PET-OMat-S (machine-learned potential) gives LiInTe2 in P-4m2 a Hill-averaged shear modulus G_H of 9.16 GPa, an aggregate Young's modulus Y (VRH) of 24.57 GPa, a second-order elastic constant C11 of 48.86 GPa, a second-order elastic constant C12 of 14.40 GPa, a second-order elastic constant C13 of 19.50 GPa and a second-order elastic constant C33 of 30.68 GPa.
When Na2O (Fm-3m) is measured, the volume is 14.25 Å³/atom (diffraction). SevenNet-l3i5 (machine-learned potential) gives Na₂O (sodium oxide) in Pn3̄m an atomic volume of 21.7 Å3/atom.
PET-MAD-S 1.6 (machine-learned potential) gives SnGe₃S₄ in C2/m a formation energy from the elements of -0.23 eV per atom.
PET-MAD-S 1.6 (machine-learned potential) predicts that Sr₆SnPbO₂ in P4/mmm (P4/mmm configuration, 67% heteroatomic pairs) has a relative energy vs. Fm3̄m ordering of -0.298 meV atom⁻¹.
DFT (PBEsol) predicts that Ni₂AuSn in Fm3̄m has a D(E) averaged from about 0.2 eV below to about 0.2 eV above E_F of 0.527 states/eV per atom and a mean magnitude of the group velocity on the Fermi surface of 6.690 10⁵ m/s.
PET-OMAD-S (machine-learned potential) gives zinc-blende AlP in F-43m (+2.25% biaxial strain in the (001) plane) an atomic volume of 20.9 Å3/atom.
DFT (PBE) gives RbMg₂AsSe in I4̄m2 a theoretical E_gap of 0.55 eV.
Measurements on unstrained Cr3B4 (Immm) find a volume of 8.20 Å³/atom (diffraction). PET-MAD-S 1.6 (machine-learned potential) gives Cr₃B₄ in Immm (under biaxial strain of +1% in the (001) plane) an atomic volume of 7.9 Å3/atom.